Calculated properties

r²SCAN+rVV10 gives RhO2 in I4/m, No. 87 a bulk modulus B of 139 GPa.

r2SCAN meta-GGA predicts that TaNi2Pt in I4/mmm has a total magnetic moment per atom of 0.00 μB per atom.

r2SCAN meta-GGA gives Bi2TlBa2 in Immm, No. 71 a bulk modulus B of 29 GPa.

r²SCAN+DMFT at 600 K with no U on the anions and a fixed double counting, paramagnetic, from the conductivity under 0.5 eV predicts that CoFeP2 in P21/c, No. 14 has a DMFT plasma frequency from the optical conductivity below 0.5 eV of 1.98 eV.

Meep, on r²SCAN gives RuCo3N4 in P-43m, No. 215 an extinction ratio of the wire grid at 248 nm of 14.1 dB and a transmission of the wire grid at 248 nm of 38 %.

r2SCAN meta-GGA predicts that VCuTlCs2Te4 in P212121, No. 19 (temperature: 300) has a four-phonon scattering fraction for heat-carrying modes at 300 K from the Boltzmann transport equation with r2SCAN of 11.3 % and a phonon mean free path at which the normalized cumulative κL reaches 0.5 (BTE with r2SCAN, T = 300 K) of 15.3 nm.

r²SCAN+rVV10 gives PdNb2Te6 in C2/m, No. 12 a total magnetic moment per atom of 0.00 μB per atom.

Boltzmann equation in r²SCAN predicts that Pt3CaO6 in Cmmm, No. 65 (temperature: 300) has a directionally averaged lattice thermal conductivity κL at 300 K from the r2SCAN phonon BTE of 42.63 W/m-K, a lowest directional κL at 300 K (r2SCAN, phonon BTE) of 35.40 W/m-K, a κL,max/κL,min at 300 K (r2SCAN, BTE) of 1.42, a mean phonon Γ/ω at 300 K (r2SCAN BTE) of 0.60 % and a ratio of coherence conductivity κc to total lattice thermal conductivity κL at 300 K (BTE with the r2SCAN functional) of 0.00 %.

Boltzmann transport with scattering in proportion to the density of states (r²SCAN's bands fitted to HSE06's, with spin-orbit coupling) gives BiGeTe3 in R-3, No. 148 (temperature: 900, bands: hse06) a thermopower of the undoped material at 900 K with DOS-proportional scattering of -116 μV K⁻¹.

In the lab, HfGeTe4 (Cmc21) shows a band gap of 0.6 eV (UV-vis-NIR absorption). HSE06 hybrid DFT gives HfGeTe4 in Pm, No. 6 a computed band gap Eg of 0.86 eV.

Ziman's formula (on r²SCAN's electron-phonon coupling, with PBEsol's spin-orbit correction) gives Zr2HfSrN4 in R3m, No. 160 a temperature coefficient of the phonon-limited resistivity at 300 K (r2SCAN, with any spin-orbit correction) of 0.417 % per K.

Experimentally, MoTe2 (P63/mmc) has a volume of 24.96 Å³/atom (diffraction). r²SCAN+rVV10 predicts that 2H-MoTe2 in P63/mmc, No. 194 has an atomic volume of 25.7 A^3/atom.

r²SCAN+rVV10, with independent particles gives Ir2Ru in P63/mmc, No. 194 a k_film(365 nm) of 4.30 and a thin-film refractive index (n) at λ = 365 nm of 2.20.

r2SCAN meta-GGA gives BeLi16Cl18 in C222, No. 21 a bulk modulus B of 25 GPa.

r²SCANh gives NbSb3O7 in P-1, No. 2 a computed band gap Eg of 3.26 eV.

r²SCAN+rVV10 gives InSbTe3 in R3m an E_f of -0.23 eV atom⁻¹.